According to DFT (PBE), Ti2SnBa3O9 (P4/mmm) (at 8 GPa) has a volume of 13 Å³ per atom. According to PBE+D3(BJ), ordered W0.5Mo0.5SSe (P-6m2) (-2% uniaxial strain along [1-100]) (remark: doubtful) has a mean electronic relative permittivity of 13.06. At the DFT (PBEsol) level, KH (Fm-3m) shows a volume of 22 Å³ per atom. When it is measured, the volume is 23.15 Å³/atom (diffraction). According to DFT (PBE), MgZnO2 (R3m) (at 8 GPa) has a calculated band gap of 1.9 eV. In the lab, MgZnO2 (alloy, P63mc) shows a band gap of 4.5 eV (film).